First-principles data

Crystal	Space group	lab value	Method	Volume [Å³/atom]
γ′-AlPt3	-	-	r2SCAN	14.7
hexagonal RbSbO3	P6322, #182	-	r2SCAN+rVV10	16.3
orthorhombic PdRb2Cs2Te2Cl2	Pbam, #55	-	rev-vdW-DF2	34.6
tetragonal SnMg7Y2	P4/mmm, #123	-	r2SCAN	24.5
BaSi	Cmcm	volume 30.97 Å³/atom (diffraction)	r2SCAN	31.6
orthorhombic Sn12RhGe3O31F	Fmm2, #42	-	HSE06	11.5
marcasite lithium superoxide	-	volume 9.61 Å³/atom (diffraction)	r2SCAN+rVV10	8.8
triclinic Ta3HfIn3Ba5O18	P1, #1	-	r2SCAN	14.2
orthorhombic VAuO3	Pbcm, #57	-	r2SCAN	16.4
monoclinic CaBaLi3PN4	P21, #4	-	r2SCAN	13.2
orthorhombic Mo2WB3	Cmcm, #63	-	r2SCAN	10.3
rhombohedral RhZnCuO3	R3m, #160	-	HSE06	11.8
rhombohedral Ni2Co2Ge	R-3m, #166	-	r2SCAN	11.3
triclinic CuY8Sr3F32	P1, #1	-	r2SCAN0	13.0
orthorhombic Al2VTaB8	Pmma, #51	-	r2SCAN	8.5
monoclinic HfAg3F7	Cm, #8	-	r2SCAN+rVV10	14.0
monoclinic Sn3AlCd3Cu8GdSe4S12	Pm, #6	-	r2SCAN	21.6
hexagonal Pt3Y2La3	P63/mcm, #193	-	r2SCAN	26.4
KSc2Hf3B8O2	R-3m	-	r2SCAN	10.8
orthorhombic yttrium(III) telluride	Fddd, #70	-	r2SCAN+rVV10	34.6
tetragonal IrNi8	I4/mmm, #139	-	r2SCAN	11.0
triclinic NiCr3Ru4B8O24	P1, #1	-	r2SCAN	8.9
monoclinic Cd4SiTe6	Cc, #9	-	r2SCAN+rVV10	32.3
Ir9HgAl8	P4/nmm	-	r2SCAN	13.9